Calculated properties

When Pt3SeS5 (space group R3) is calculated with PBE+D3(BJ), the formation energy is -0.4 eV/atom. We ran PBEsol on the (1 0 0) surface plane of rutile MgF2 (6.9 Å film) and found that its mean distance to the nearest neighbour is 1.939 Å, its distance between the film's outermost nuclei is 6.580 Å and its shortest distance between two atoms is 1.905 Å. We ran PW91 on a substitutional Ir impurity at the Pt site in half-Heusler MnPtSn (space group F-43m) (25% Ir) and found that its density of states within about 0.4 eV of the Fermi level is 0.636 states/eV per atom, its spin polarisation near the Fermi level is -21.13 %, its net spin moment of the cell is 14.47 μB and its largest spin moment on one atom is 4.043 μB. We ran HSE06 on Ba3ZrTi2O9 (space group Amm2) and found that its theoretical widest gap near the Fermi level is 4.199 eV and its theoretical gap between filled and empty levels is 4.199 eV. We ran PBEsol on Pb1 Sn1 (space group R-3m) (remark: doubtful: the k-mesh, or the interpolation on it, may be too coarse) and found that its density of states within about 0.4 eV of the Fermi level is 0.703 states/eV per atom. We ran PBE on Bi substituting for Zn (6-fold site) in Zn2Sn3O8 (space group P63mc) (1 in 4) (remark: doubtful) and found that its substitution energy is 1.3 eV. We ran PBEsol on a substitutional S impurity at the Bi site in Bi1 Sb1 Tl2 (space group P4/mmm) (1 in 8) and found that its lattice constant a is 4.659 Å, its lattice constant c is 5.296 Å, its mean distance from the doped site to its 12 nearest neighbours is 3.357 Å and its change in volume per atom is -1.697 %. When the (0 0 1) surface plane of Cr2 Ge6 Mo1 (space group C222) (6.7 Å film) is calculated with MACE-MPA-0 (machine-learned potential), the surface energy is 0.8 J/m2. We ran LDA on a substitutional C impurity at the N site in willemite-II Si3N4 (space group I-43d) (6.25% C) and found that its net spin moment of the cell is 1 μB and its largest spin moment on one atom is 0.736 μB. When the (10-10) surface of ScAlN2 (space group R-3m) (3.5 Å film) is calculated with PBEsol, the surface energy is 2.4 J/m2. We ran PET-MAD-S 1.6 (machine-learned potential) on S2 Sn1 (space group Fd-3m) and found that its volume is 24 Å³/atom. We ran HSE06@PBE on a sheet of orthorhombic GeS (space group Pnma) (2 layers) and found that its theoretical band gap is 2.1 eV. In experiments on GeS (Pnma), the band gap is 1.6 eV (nanostructure, 60 layers, absorption edge). When the (0 0 1) surface plane of lacunar spinel Mo4GaS8 (space group F-43m) (4.8 Å film) is calculated with AM05 (remark: doubtful: it includes the strain energy of another functional's geometry), the surface energy is 0.5 J/m2. We ran PBEsol on a substitutional Ge impurity at the Al site (next to 1 Cu and 6 Pt) in Al4 Cu1 Pt3 (space group R3) (1 in 16) and found that its lattice constant a is 6.866 Å, its lattice constant c is 8.372 Å, its mean distance from the doped site to its 7 nearest neighbours is 2.613 Å and its change in volume per atom is 0.444 %. We ran PET-MAD-S 1.6 (machine-learned potential) on the (11-20) surface plane of Ga2 In1 Sb3 (space group P3m1) (4.4 Å film) and found that its surface energy is 0.4 J/m2. When ZrTi3SO7 (space group Cm) is calculated with PBEsol, the density is 4.032 g/cm³, the mean distance to the nearest neighbour is 1.918 Å, the lattice constant a is 10.65 Å, the lattice constant b is 3.986 Å, the lattice constant c is 7.952 Å and the β of the conventional cell is 112.5 °. We ran PBEsol on the (0 1 0) surface plane of Cd1 O2 Zn1 (space group Pmn2_1) (18.3 Å film) and found that its mean distance to the nearest neighbour is 1.988 Å, its distance between the film's outermost nuclei is 17.09 Å and its shortest distance between two atoms is 1.907 Å. We ran PBE on a neutral O vacancy (next to 1 Ge, 1 Hf and 1 Sn) in Hf2SnGeO8 (space group Immm) (36-atom cell, from the pure elements) (remark: doubtful: it includes the strain energy of another functional's geometry) and found that its formation energy is 4.3 eV. When Ag5 Cu1 Sn2 (space group Pmm2) is calculated with PET-OMat-S (machine-learned potential), the formation energy is 0.0 eV/atom. When VCo2Sn (space group Fm-3m) is calculated with WC (remark: doubtful: the smearing may have much effect on the result), the magnetic moment is 0.7 μB/atom. Experimentally, VCo2Sn (Fm-3m) has a saturation moment per atom of 0.302 μB (L2_1 Heusler). We ran PBE on the (100) surface of NiFe (space group C2/m) (16.5 Å film) and found that its density of states within about 0.2 eV of the Fermi level is 0.987 states/eV per atom, its spin polarisation near the Fermi level is -66.97 % and its largest spin moment on one atom is 2.822 μB. We ran PET-OMat-S (machine-learned potential) on Ta3Hf4TiSi8 (space group Pmm2) and found that its highest zone-centre vibration of the computed cell is 374.0 cm⁻¹. We ran LDA on the (1 0 0) surface plane of B1 Ni2 (space group I4/mcm) (7.5 Å film) and found that its density of states within about 0.2 eV of the Fermi level is 0.695 states/eV per atom. We ran PBEsol on the (1 1 0) surface plane of sphalerite-type CdSe (4.3 Å film) and found that its mean distance to the nearest neighbour is 2.564 Å, its distance between the film's outermost nuclei is 2.607 Å and its shortest distance between two atoms is 2.564 Å. When a neutral vacant O site (4-fold site) in La2 O3 (space group P-3m1) (under -1% of biaxial strain in the (0001) plane, 30-atom cell, La-rich) is calculated with PBE (remark: doubtful: it includes the strain energy of another functional's geometry), the formation energy is 0.8 eV. When a substitutional S impurity at the P site in zinc-blende AlP (space group F-43m) (1 in 16) is calculated with PW91 (remark: doubtful), the net spin moment of the cell is 0.000 μB and the largest spin moment on one atom is 0.000 μB. When C1 Ge1 Pb2 (space group R3m) is calculated with PET-MAD-S 1.6 (machine-learned potential), the volume is 25 Å³/atom. We ran PBE on the (0 1 0) surface plane of monoclinic YNbO4 (10.9 Å film) and found that its electron affinity is 3.4 eV. When Al3 In2 P5 (space group Imm2) is calculated with RPBE+D3(BJ), the theoretical smallest direct gap is 1.764 eV. When Ga3 In1 S2 Se2 (space group P3m1) is calculated with LDA, the theoretical widest gap near the Fermi level is 0.486 eV and the theoretical gap between filled and empty levels is 0.486 eV. When the (11-20) surface of Ca2N (space group R-3m) (8.9 Å film) is calculated with LDA, the density of states within about 0.2 eV of the Fermi level is 0.348 states/eV per atom. We ran PBEsol on a substitutional Mn impurity at the Cd site (next to 1 Se and 3 Te) in Cd2 Hg1 Se1 Te2 (space group P3m1) (1 in 8) (remark: doubtful: the moment doesn't fit the electron count, so bands are partly filled on this k-mesh) and found that its net spin moment of the cell is 4.89 μB and its largest spin moment on one atom is 4.109 μB.